Crystal  Symmetry  Case  Method  Remark  Result  experiment
Mg2GeSiO6  #146  strained +1.5% in shear between [11-20] and [0001]  MACE-MPA-0 (machine-learned potential)  -  energy relative to the unstrained cell 0.574 meV/atom; shear stress 1.284 GPa  -
GeSi2O6  #5  uniaxial [100] strain of +3%, laterally clamped  PET-OMat-S (machine-learned potential)  -  lowest optical phonon at the zone centre (negative if imaginary) 111.9 cm⁻¹  -
Al3Ga2InAs6  #6  -  r2SCAN  -  lowest optical phonon at the zone centre (negative if imaginary) 50.18 cm⁻¹  -
BaSrTi2O6  P4/mmm  -2.4% biaxial strain in the (100) plane  CHGNet 0.3.0 (machine-learned potential)  -  volume 12.4 Å³/atom  -
InLiCl2  #123  -  PET-OMat-S (machine-learned potential)  -  lowest optical phonon at the zone centre (negative if imaginary) -166.3 cm⁻¹  -
Hf3SiO8  #71  -0.8% [010] uniaxial strain  HSE06@PBE  -  theoretical band gap 4.61 eV  -
AgInSi2O6  #121  pressure: 8 GPa  r2SCAN  -  volume 8.9 Å³/atom  -
PtZrSe4  #10  pressure: 8 GPa  PBE+D3(BJ)  doubtful  density of states within about 0.2 eV of the Fermi level 0.204 states/eV per atom  -
GeSn5  #156  -4.5% [0001] uniaxial strain  RPBE  -  theoretical band gap 0.00 eV  -
Hf3Ti5Si8  Pm  +1.5% biaxial strain in the (001) plane, other dimensions held  PBE  -  mean in-plane stress, positive in tension 4.904 GPa  -
Al2YScN4  #123  -  AM05  -  mean electron mass 0.26 m_e  -
MoHfN2  #164  -  r2SCAN  doubtful: it includes the strain energy of another functional's geometry  energy of formation -1.01 eV/atom  -
La2KRbTe4  #12  +0.5% [001] uniaxial strain  PBE  -  lattice constant a 16.98 Å; lattice constant b 4.732 Å; lattice constant c 8.246 Å; density 4.638 g/cm³; mean distance to the nearest neighbour 3.351 Å; shortest distance from K to its first shell of neighbours 3.632 Å  -
Si2CGe  #156  (0001) in-plane biaxial strain of +3%  PBE  -  volume 16.3 Å³/atom  -
Al3GaO6  #8  (001) in-plane biaxial strain of +0.75%  PET-MAD-S 1.6 (machine-learned potential)  -  volume 9.8 Å³/atom  -
hexagonal La2O3  #164  -  r2SCAN  -  theoretical band gap 4.25 eV  band gap 5.4 eV (single crystal, optical absorption edge)
CsBaI3  Pnma  -0.75% uniaxial strain along [001]  r2SCAN  -  theoretical band gap 4.18 eV  -
Sr2HfZrO6  P4/m  -  PBEsol  -  volume 13.6 Å³/atom  -
Fe3CoNi2  Pmmm  -  PBE  -  net moment 1.77 μB/atom  -
L12 Ni3Al  -  -  PBEsol  -  density of states within about 0.2 eV of the Fermi level 0.894 states/eV per atom; mean Fermi velocity 2.384 10⁵ m/s; spin polarisation near the Fermi level -39.36 %; largest spin moment on one atom 0.240 μB; Drude plasma energy (mean over directions) 4.391 eV; resistivity times mean free path, ρλ (mean over directions) 9.507 10⁻¹⁶ Ω m²  ordered moment 0.075 μB (cubic Cu3Au type (L1_2), for Ni, magnetisation)
AlIn2P2As  #156  -  PBE+D4  -  elastic constant C13 37.17 GPa; elastic constant C33 129.1 GPa; elastic constant C44 29.52 GPa; Poisson's ratio (Hill average) 0.285; Vickers hardness (empirical estimate) 5.128 GPa; longitudinal speed of sound in a polycrystal 5.066 km/s  -
SnHfO4  #65  (001) plane strained biaxially by -2.25%, remaining dimensions unchanged  PBEsol  -  lowest optical phonon at the zone centre (negative if imaginary) 55.69 cm⁻¹; mean electronic relative permittivity 4.442  -
ZnCd4Te5  #44  (001) in-plane biaxial strain of -3%  PBE  -  energy relative to the unstrained cell 8.994 meV/atom; mean in-plane stress, positive in tension -1.383 GPa  -
NiCoFe2B4  #6  -  PET-OMat-S (machine-learned potential)  without LO-TO splitting  top optical phonon 756 cm-1  -
CoVSi  #216  -  vdW-DF2  -  mean electron mass 0.34 m_e  -
Sn2GeSiN4  #26  -  r2SCAN+rVV10  -  mean electron mass 0.28 m_e  -
Pb2SiO4  #139  -  SevenNet-l3i5 (machine-learned potential)  doubtful: the cell is unstable against strain in DFT  elastic constant C11 138.5 GPa; elastic constant C12 70.21 GPa; elastic constant C13 34.33 GPa; elastic constant C33 45.35 GPa; elastic constant C44 -31.16 GPa  -
AlGaIn2O6  #187  +1.6% [0001] uniaxial strain  PBEsol  -  mean transverse strain -0.469 %  -
MnCoNi6  P4/mmm  -3% uniaxial strain along [110]  MEAM (force field)  -  energy relative to the unstrained cell 8.081 meV/atom; uniaxial stress, positive in tension -8.158 GPa  -
CuLiCsF4  #123  -  PBE  -  volume 16.7 Å³/atom  -
SnGeSi4N8  #6  (001) in-plane biaxial strain of +1.6%  PBE  -  mean electron mass 0.39 m_e  -
SrZrO3  P4mm  -  GW (G₀W₀@PBE)  -  theoretical band gap 5.10 eV  -